Calculated properties

At the HSE06@PBE level, a (110) slab of HfMoN2O2 (space group C2/m, No. 12) (thickness t = 3.7 Å) shows an electron affinity (EA) of 3.7 eV. At the PBE level, the (11-20) surface of MgScAlO4 (space group R3m) (4.9 Å film) shows an electron affinity (EA) of 1.9 eV. According to HSE06@PBE, a (100) slab of HfO2 (space group P4_2/nmc, No. 137) (thickness t = 3.6 Å) has an electron affinity (EA) of 1.7 eV. In the lab, HfO2 (phase not stated) shows an electron affinity of 2.5 eV. At the PBE+D3(BJ) level, a (100) slab of InGa2N3 (space group Cmc2_1, No. 36) (thickness t = 14.9 Å) shows an electron affinity (EA) of 4.8 eV. At the PBE level, the (100) surface of monoclinic InGaO3 (space group C2/m) (19.4 Å film) shows an electron affinity (EA) of 5.1 eV. At the PBE+D3 level, the (110) surface of rock-salt ZnO (space group Fm-3m) (6.1 Å film) shows an electron affinity (EA) of 5.2 eV. As measured, ZnO (P63mc) has an electron affinity of 4.2 eV (approximate value). At the HSE06 level, a (110) slab of half-Heusler YNiBi (space group F-43m, No. 216) (thickness t = 9.0 Å) shows an electron affinity (EA) of 3.2 eV. At the r²SCAN+rVV10 level, a two-dimensional structure of HfSn3Se8 (space group P-3m1, No. 164) (3L) shows an electron affinity (EA) of 5.8 eV. According to HSE03, a (10-10) slab of wurtzite MgO (thickness t = 11.4 Å) has an electron affinity (EA) of 2.3 eV. When MgO (Fm-3m) is measured, the electron affinity is 0.85 eV. According to WC, a (11-20) slab of Ga2CO (space group P3m1, No. 156) (thickness t = 6.6 Å) has an electron affinity (EA) of 5.2 eV. At the PBE level, a (11-20) slab of Al2CO (space group P-6m2, No. 187) (thickness t = 8.6 Å) shows an electron affinity (EA) of 2.7 eV. According to PBEsol, a (11-20) slab of WZ AlAs (thickness t = 4.0 Å) has an electron affinity (EA) of 3.8 eV. In experiments on AlAs (F-43m), the electron affinity is 3.5 eV (approximate value). According to PBE+D3(BJ), a two-dimensional structure of ZnAl2P2I2 (space group Fmm2, No. 42) (2L) (remark: doubtful) has an electron affinity (EA) of 3.8 eV. According to PBE0+D3(BJ)-ATM, the (11-20) surface of Zn2SeS (space group P3m1) (7.8 Å film) has an electron affinity (EA) of 2.8 eV. At the rVV10 level, a two-dimensional structure of Sn2Pt2S3Se5 (space group Pm, No. 6) (2L) (remark: doubtful) shows an electron affinity (EA) of 4.9 eV. At the r²SCAN+D4 level, a (0001) slab of Lu2S3 (space group R-3c, No. 167) (thickness t = 12.0 Å) shows an electron affinity (EA) of 4.9 eV. At the LDA level, a (110) slab of B2 KCl (space group Pm-3m, No. 221) (thickness t = 10.6 Å) shows an electron affinity (EA) of 1.7 eV. When KCl (Fm-3m) is measured, the electron affinity is 0.6 eV (published photoelectric threshold minus luminescence-excitation gap). According to HSE06@PBE, a (110) slab of SiCO4 (space group C222_1, No. 20) (thickness t = 4.4 Å) has an electron affinity (EA) of 1.6 eV. At the PBE level, a (110) slab of 3C-SiC (space group F-43m, No. 216) (hydrogen-terminated film, 9.2 Å thick) shows an electron affinity (EA) of 2.9 eV. At the PBEsol level, a (11-20) slab of MgGeN2 (space group R3m, No. 160) (thickness t = 6.4 Å) shows an electron affinity (EA) of 4.1 eV. At the vdW-DF-cx level, a two-dimensional structure of BN (space group P-6m2, No. 187) (4L) (remark: doubtful) shows an electron affinity (EA) of 1.7 eV. In experiments on BN (cubic, F-43m), the electron affinity is -0.3 eV. At the HSE06@PBE level, a two-dimensional structure of CaH2O2 (space group P-3m1, No. 164) (3L) shows an electron affinity (EA) of 0.9 eV. According to optB88-vdW, the (010) surface of SiGe2N4 (space group P21/m) (7.6 Å film) has an electron affinity (EA) of 5.0 eV. At the PBE level, a (001) slab of scheelite-type BaWO4 (thickness t = 9.7 Å) shows an electron affinity (EA) of 2.5 eV. According to r2SCAN, a sheet of In2SbI (space group P63mc) (3 layers) (remark: doubtful) has an electron affinity (EA) of 3.8 eV. At the PBEsol level, a two-dimensional structure of Y3BiO4Cl4 (remark: doubtful) shows an electron affinity (EA) of 2.8 eV. According to LDA, a (11-20) slab of AlGaO3 (space group R3c, No. 161) (thickness t = 7.3 Å) has an electron affinity (EA) of 5.0 eV. At the rVV10 level, the (11-20) surface of BaPbS2 (space group R-3m) (8.7 Å film) shows an electron affinity (EA) of 2.2 eV. According to r2SCAN, a two-dimensional structure of Bi2Sb2TeSe5 (remark: doubtful) has an electron affinity (EA) of 4.9 eV. According to PBEsol, a (110) slab of Ca3BN3 (space group P4/mmm, No. 123) (thickness t = 7.5 Å) has an electron affinity (EA) of 2.1 eV. At the PBE level, a (110) slab of rock-salt BaTe (space group Fm-3m, No. 225) (thickness t = 7.5 Å) shows an electron affinity (EA) of 2.7 eV. In experiments on BaTe (cubic, Fm-3m), the electron affinity is 1.43 eV (298 K). At the PBE level, a (001) slab of ST12 Ge (hydrogen-terminated film, 5.4 Å thick) shows an electron affinity (EA) of 3.4 eV.